Within RS-DDH, Cd3HgSe4 in P3m1 is found to have a calculated band-gap energy of 0.91 eV.
CdCN2 in R-3m (+1.6% biaxial strain in the (11-20) plane, other dimensions held) was studied in TM, where its elastic strain energy equals 5.166 meV/atom and its mean in-plane stress σ∥ (positive = tensile) equals 4.080 GPa.
Bi4O7 in P-1 (+2% biaxial strain in the (001) plane) was studied in r2SCAN, where its a equals 6.903 Å, its lattice parameter b equals 7.150 Å, its c-axis length equals 7.750 Å, its volumetric mass density equals 8.912 g/cm^3, its average nearest-neighbor distance equals 2.127 Å and its minimum first-shell distance around O equals 2.069 Å. As measured, Bi4O7 (P-1) has a = 6.725, b = 6.995, c = 7.796 Å (295 K, synchrotron and neutron powder diffraction, on the paper's own axes).
Within PBEsol, Ba3Ti2O7 in Fmm2 (at 2.5 GPa) is found to have an a of 5.601 Å, a lattice parameter b of 20.99 Å, a c-axis length of 5.603 Å, a volumetric mass density of 6.250 g/cm^3, an average nearest-neighbor distance of 2.131 Å and a largest Ba–ligand distance in the first coordination shell of 2.842 Å.
TaNbSb2O10 in Amm2 was studied in r2SCAN+D3(BJ), where its ε(0) equals 11.3.
InNaS2 in P-3m1 was studied in WC+SOC, where its harmonic average of the effective mass of holes over crystal directions equals 0.689 m_0.
Within LDA, AuGaS2 in R-3m is found to have an elastic tensor component C13 of 64.35 GPa, an elastic tensor component C33 of 354.0 GPa, an elastic tensor component C44 of 8.25 GPa and a νH of 0.379.
Within PBEsol+SOC, Ni2PtRu3 in P3m1 is found to have a net spin moment of 0.17 μB/atom.
NaCl-type ScSe (-0.75% biaxial strain parallel to (110)) was studied in r2SCAN-L, where its density of states within about 0.2 eV of the Fermi energy equals 0.636 states/eV per atom, its mean carrier speed at the Fermi energy equals 6.244 10⁵ m/s, its elastic strain energy equals 1.298 meV/atom and its mean in-plane stress σ∥ (positive = tensile) equals -1.221 GPa.
Within DD-RSH-CAM+SOC, Mg4SeTe3 in I-42m (-0.8% biaxial strain parallel to (001)) is found to have a calculated band-gap energy of 3.43 eV.
BSb2Ti6 in P-62m was studied in HSE06, where its volume equals 16.4 Å^3/atom.
BaCuZn2 in R3m was studied in HSE06, where its density of states within about 0.2 eV of the Fermi energy equals 0.474 states/eV per atom and its mean carrier speed at the Fermi energy equals 6.546 10⁵ m/s.
Within r2SCAN, AlPS4 in I-4 (-2% biaxial strain in the (001) plane) is found to have an elastic strain energy of 1.484 meV/atom and a mean in-plane stress σ∥ (positive = tensile) of -0.476 GPa.
Cl6CsNb in R-3 (at 8 gigapascals) was studied in HSE06, where its dilatation ΔV/V equals -29.85 %.
AuCa2Zn3 in R-3m was studied in LDA, where its volume equals 18.5 Å^3/atom.
Within HISS, BaNbO8P2 in C2/m (remark: doubtful: a missing or small moment may come from starting with too little spin, or none) is found to have a calculated band-gap energy of 0.00 eV.
Within PBEsol, GeInIr2 in P4/mmm is found to have a density of states within about 0.2 eV of the Fermi energy of 0.265 states/eV per atom, a mean carrier speed at the Fermi energy of 7.678 10⁵ m/s, a Hill shear modulus of 53.52 GPa, an E_Hill of 148.1 GPa, an elastic tensor component C11 of 370.7 GPa and an elastic tensor component C12 of 113.4 GPa.
Within PBEsol, PtZn3 in P-6m2 is found to have a volume of 14.3 Å^3/atom.
Au4O3 in I4_1/amd was studied in r2SCAN+D3(BJ)-ATM, where its density of states within about 0.4 eV of the Fermi energy equals 0.329 states/eV per atom.
As5GaSb4 in Cm was studied in AM05, where its effective mass of electrons equals 0.39 m_0.
Within rVV10, BrClSb2Se2 in Cm is found to have a harmonic average of the effective mass of holes over crystal directions of 0.638 m_0, a Hill shear modulus of 13.54 GPa, an E_Hill of 34.79 GPa, a maximum phonon frequency at Γ (simulation cell) of 214.8 cm-1, a ΔE_mix vs. P63mc SbSeCl and P63mc SbSeBr of 1.873 meV/atom and a νH of 0.285.
AlAs2Ga in C2/m was studied in r2SCAN, where its volumetric mass density equals 4.376 g/cm^3, its average nearest-neighbor distance equals 2.463 Å, its a equals 13.58 Å, its lattice parameter b equals 4.019 Å, its c-axis length equals 6.958 Å and its conventional unit-cell parameter β equals 99.85 °.
Within SevenNet-0+D3(BJ) (machine-learned potential), F4La2Se2Sr in I4/mmm is found to have a formation energy per atom of -3.38 eV/atom.
Within PBEsol, P2SrZn2 in P-3m1 (at 12 gigapascals) is found to have a calculated smallest valence-to-conduction band gap at the same k-point of 1.200 eV. Experiment gives P2SrZn2 (P-3m1) at ambient pressure a smallest direct gap of 1.89 eV (powder, diffuse reflectance).